Li2SnSe3 (Imm2)
functional: HSE06 hybrid DFT
cell volume per atom: 25.6 Å³ per atom
measured: Li2SnSe3 (Cc): volume = 25.08 Å³/atom (173 K, diffraction)

monoclinic Cd3In2GaP3Se3 (Cm), biaxially strained by +0.8% in the (010) plane
functional: r2SCAN meta-GGA
cell volume per atom: 26.3 Å³ per atom